First-principles data

Within PBE+U, Cu12EuZn (Fm-3c) is found to have a volume per atom of 14.3 A^3/atom. BiC2Ta (P3m1) was studied in DFT-LDA, where its electronic DOS in a window of about ±0.4 eV centered on the Fermi energy equals 0.346 states/eV per atom. Within r2SCAN meta-GGA, ordered MnSe0.75Te0.25 (Pmm2) (remark: doubtful: it includes the strain energy of another functional's geometry) is found to have a formation energy of -0.83 eV atom⁻¹. In6Se7 (P21/m) (at 0.5 GPa) was studied in DFT (PBEsol), where its volume per atom equals 25.0 A^3/atom. Experiment gives In6Se7 (P21) at ambient pressure a volume of 25.55 Å³/atom (diffraction). NiPS3 (nickel thiophosphate) (C2/m) (+0.5% biaxial strain in the (001) plane) was studied in r2SCAN+rVV10, where its unit-cell edge length a equals 5.828 angstrom, its cell parameter along the b axis equals 10.10 angstrom, its cell parameter along the c axis equals 6.613 angstrom, its density equals 3.319 g/cm3, its mean nearest-neighbour distance equals 2.116 angstrom and its minimum first-shell distance around P equals 2.032 angstrom. Measurements on NiPS3 (C2/m) find a = 5.812 Å (on the paper's own axes). O6Ta2V (Cmmm) was studied in DFT (PBE), where its formation energy equals -2.63 eV atom⁻¹. Within GW (G₀W₀@PBE), Ga2AlP2Sb (I-4m2) is found to have a computed energy band gap of 1.13 eV. AgCuO4V (Pnma) was studied in r2SCAN meta-GGA, where its highest spin moment of any atom equals 0.610 μB. In the lab, AgCuO4V (Pnma) shows an ordered moment of 0.13 μB (for Cu, 0.13 K, neutron powder diffraction). B4CoFe3 (Imm2) (+1% uniaxial strain along [100]) was studied in AM05, where its electronic DOS in a window of about ±0.2 eV centered on the Fermi energy equals 0.604 states/eV per atom, its spin polarization P close to the Fermi level equals -59.27 % and its highest spin moment of any atom equals 1.563 μB. Within DFT (PBEsol), ordered In0.5Ga0.5P (P3m1) (+2% uniaxial strain along [0001], other dimensions held) is found to have a strain energy E_s of 4.022 meV/atom and a uniaxial tensile stress (negative in compression) of 3.077 GPa. Within PBE+D3, Li3Cd (Fm-3m) is found to have a frequency of the lowest Γ-point optical mode (negative values denote imaginary frequencies) of 182.9 cm-1. Within rev-vdW-DF2, ordered MoSe0.5Te1.5 (P3m1) (+1.2% biaxial strain in the (0001) plane) is found to have a volume per atom of 24.5 A^3/atom. Within SevenNet-l3i5 (machine-learned potential), CrMnSe2 (P4/mmm) is found to have a C44 of 19.92 GPa, a Hill-averaged Poisson ratio of 0.249, an isotropic aggregate V_P of 3.622 km s⁻¹, a polycrystalline shear wave velocity of 2.094 km s⁻¹ and a Debye characteristic temperature from elastic data of 259.0 K. Within PET-OMat-S (machine-learned potential), ClCs2PRb2 (R-3m) is found to have a C44 of 5.20 GPa. Within HSE06@PBE, CF5Y3 (P-62m) (at 2 GPa) is found to have a computed energy band gap of 2.09 eV. ordered Ge0.5Si0.5O2 (C2) (+1.6% biaxial strain in the (001) plane) was studied in PBE0@PBE, where its computed minimum direct band gap equals 7.047 eV.